DFT results

| compound | space group | method | remark | formation energy [eV/atom] | measured |
|---|---|---|---|---|---|
| antifluorite potassium selenide | - | revPBE | - | -1.1 | formation enthalpy -1.36 eV/atom (298 K, thermochemical tables) |
| SrFe12O19 | P63/mmc | DFT (PBE) | - | -1.4 | - |
| orthorhombic Zn2PN3 | Cmc21 | DFT (r2SCAN) | - | -0.5 | - |
| C15 ScAl2 | Fd-3m | BEEF-vdW | - | -0.5 | formation enthalpy -141.6 kJ/mol (reaction calorimetry) |
| monoclinic Tl2CeP2S7 | P21/c | optB86b-vdW | - | -0.8 | - |
| copper metaborate CuB2O4 | - | r²SCAN+rVV10 | - | -2.1 | - |
| rhombohedral potassium iodate | - | revPBE | it relaxed far from the starting structure | -0.8 | KIO3 (P1): formation enthalpy -501.4 kJ/mol (298 K) |
| hexagonal Sc5Ge3 | P63/mcm | hybrid DFT (HSE06) | - | -0.9 | - |
| orthorhombic tetrapotassium hexaniobate (K4Nb6O17) | Pna21 | r²SCAN+rVV10 | - | -2.8 | - |
| Ni3Sn-type lanthanum trialuminide | P63/mmc | BEEF-vdW | - | -0.4 | formation enthalpy -176 kJ/mol (powder, direct calorimetry) |
| zero-dimensional perovskite Cs4PbBr6 | R-3c | rev-vdW-DF2 | - | -1.6 | - |
| hexagonal Bi2Ge3O9 | P63/m | vdW-DF3-opt2 | - | -1.6 | - |